Simulation summary

C₃₂H₂₆N₂O₄ [#2] / HSE06+D3(BJ) (remark: doubtful: the cell isn't fully relaxed) / energy of formation: -0.2 eV/atom
FeCo2Ga [P4/mmm] / MS-PBEl (remark: doubtful: it includes the strain energy of another functional's geometry) / energy of formation: -0.3 eV/atom; vs lab value: FeCo2Ga (Fm-3m): formation enthalpy = -103 kJ/mol (give or take 0.027, at 298 K, by direct synthesis calorimetry)